First-principles data

* Ta4Nb2Mo3W3 (space group R-3m), (2,2) superlattice: r²SCAN+SOC density of states within about 0.4 eV of the Fermi level 0.671 states/eV per atom
* Fe2Co2PtNi (space group P6mm), 1 + 1 superlattice: r2SCAN density of states within about 0.4 eV of the Fermi level 0.672 states/eV per atom, spin polarisation near the Fermi level -64.67 %, largest spin moment on one atom 2.950 μB
* ZrTiMo2Mg2C2 (space group P3m1), (1,1) superlattice: LDA density of states within about 0.4 eV of the Fermi level 0.705 states/eV per atom
* ε-Fe3N: r2SCAN density of states within about 0.4 eV of the Fermi level 0.692 states/eV per atom, spin polarisation near the Fermi level -29.05 %, largest spin moment on one atom 2.525 μB; vs experimental value: ordered moment = 2.2 μB (powder, for Fe, 4.2 K, time-of-flight neutron diffraction)
* TiAu2 (space group P6/mmm): PBEsol+SOC density of states within about 0.4 eV of the Fermi level 0.706 states/eV per atom
* Ta2Al3 (space group C2/m): r2SCAN density of states within about 0.4 eV of the Fermi level 0.391 states/eV per atom
* HfNbSi2C4 (space group Pm), (1,1) superlattice: r2SCAN density of states within about 0.4 eV of the Fermi level 0.271 states/eV per atom
* Y4PdAuPb2 (space group P-1), (2,2) superlattice: PBEsol density of states within about 0.4 eV of the Fermi level 0.655 states/eV per atom
* RhAuCd2In2 (space group P4/mmm), (4,4) superlattice: r2SCAN density of states within about 0.4 eV of the Fermi level 0.405 states/eV per atom
* MnCo2Sn (space group Fm-3m): PBEsol density of states within about 0.4 eV of the Fermi level 0.441 states/eV per atom, spin polarisation near the Fermi level 48.82 %, largest spin moment on one atom 3.146 μB; vs experimental value: ordered moment = 4 μB (L2_1, for Mn)
* Ta4CoNi (space group Cmme), 1 + 1 superlattice: LDA density of states within about 0.4 eV of the Fermi level 0.941 states/eV per atom
* B2 RhAl: OFR2 density of states within about 0.4 eV of the Fermi level 0.334 states/eV per atom
* TiAlB4 (space group P6/mmm), (1,1) superlattice: PBEsol density of states within about 0.4 eV of the Fermi level 0.237 states/eV per atom
* NbS (space group P-6m2): PBEsol density of states within about 0.4 eV of the Fermi level 0.579 states/eV per atom
* PtTe (space group P6_3/mmc): SCAN density of states within about 0.4 eV of the Fermi level 0.515 states/eV per atom
* Mo2CoNi (space group I4/mmm): LDA density of states within about 0.4 eV of the Fermi level 0.940 states/eV per atom, largest spin moment on one atom 0.000 μB